DFT results

We ran PBE on layered lithium cobaltate ((0001) in-plane biaxial strain of +3%, no out-of-plane cell relaxation) and found that its calculated direct band gap is 0.986 eV.
As measured, Tl3AsSe3 (R3m) at ambient pressure has a band gap of 1.3 eV. When thallium arsenic selenide (Tl3AsSe3) (space group R3m, rhombohedral) (at 2 gigapascals) is calculated with r²SCAN, the calculated direct band gap is 0.633 eV.
When barium germanate (BaGeO3) (space group Amm2, orthorhombic) is calculated with AM05, the calculated direct band gap is 1.440 eV.
When SnGeSi2O8 (space group Pmmm) (+3% biaxial strain in the (001) plane) is calculated with PBE0@PBE, the calculated direct band gap is 3.933 eV.
We ran PBE on K2TaNbO6 (space group P-31c, trigonal) and found that its calculated direct band gap is 3.787 eV.
When MgSiAs2 (I-42d) is measured, the band gap is 1.83 eV. We ran HSE06@PBE on chalcopyrite magnesium silicon arsenide and found that its calculated direct band gap is 1.752 eV.
We ran PBEsol on K5NaSe3 (space group P-62m, hexagonal) and found that its calculated direct band gap is 1.171 eV.
When In2AlGaO6 (space group Cm) is calculated with HSE06@PBE, the calculated direct band gap is 3.467 eV.